Calculated properties

With r2SCAN+rVV10, we obtain for FeTa₂Se₆ in C2/m a cell volume per atom of 22.0 Å3/atom.
When C4H8CdCl2N8 (P21/c) is measured, the volume is 11.85 Å³/atom (298 K, diffraction). With r2SCAN+rVV10, we obtain for C4H8CdCl2N8 in P21/c a cell volume per atom of 11.3 Å3/atom.
Calculations on Zr₆Si₂P in P6̄2m with r²SCAN yield a cell volume per atom of 19.4 Å3/atom.
With r2SCAN+rVV10, we obtain for InSnSb in P6₃mc a cell volume per atom of 29.1 Å3/atom.
Calculations on Pd₆Cu₅Te in Immm with r²SCAN yield a cell volume per atom of 14.1 Å3/atom.
With r2SCAN+rVV10, we obtain for RbBiCuBr₆ in P1 a cell volume per atom of 34.8 Å3/atom.
With r2SCAN+U, we obtain for Bi₂CuRhO₆ in P2₁/c a cell volume per atom of 12.4 Å3/atom.
With r²SCAN, we obtain for Y₂Ir₃Ge₅ in Cmc2₁ a cell volume per atom of 17.7 Å3/atom.
Calculations on Y3AuSe2 in Immm with r2SCAN+rVV10 yield a cell volume per atom of 24.5 Å3/atom.
With r²SCAN, we obtain for Tl₂NpO₂F₄ in C2/m a cell volume per atom of 17.8 Å3/atom.
Calculations on SrMg₃Ga₂ in Immm with r²SCAN yield a cell volume per atom of 24.1 Å3/atom.
Calculations on CoAl₅ in Pmma with r²SCAN yield a cell volume per atom of 15.4 Å3/atom.
With r²SCAN, we obtain for Mg14CuSn in P-6m2 a cell volume per atom of 21.5 Å3/atom.
Calculations on Hf₂Ir₃Sn₂ in R3m with r²SCAN yield a cell volume per atom of 18.7 Å3/atom.
With r²SCAN, we obtain for Rh₂Ir₃S₈ in C2/m a cell volume per atom of 17.0 Å3/atom.
With r²SCAN, we obtain for La3RuCu in P-1 a cell volume per atom of 27.5 Å3/atom.
Calculations on C10H13NO6 in P1 with r2SCAN+rVV10 yield a cell volume per atom of 8.6 Å3/atom.
Calculations on Li₂SrThSe₄ in P2/m with r2SCAN+rVV10 yield a cell volume per atom of 25.4 Å3/atom.
Calculations on Sn₄TeSeS₂ in P2/m with r2SCAN+rVV10 yield a cell volume per atom of 26.6 Å3/atom.
Experimentally, CsHg5Cl11 (C2/m) has a volume of 28.81 Å³/atom (diffraction). With r2SCAN+rVV10, we obtain for CsHg₅Cl₁₁ in C2/m a cell volume per atom of 27.7 Å3/atom.
Calculations on Eu(SH)I in P6₃mc with r2SCAN+rVV10 yield a cell volume per atom of 28.0 Å3/atom.
With r²SCAN, we obtain for MgGaAlS4 in Imma a cell volume per atom of 18.7 Å3/atom.
With r2SCAN+rVV10, we obtain for NbMo2Te2Se4 in P3m1 a cell volume per atom of 23.3 Å3/atom.
With r²SCAN, we obtain for Sr₂RuN₂ in I4/mmm a cell volume per atom of 19.2 Å3/atom.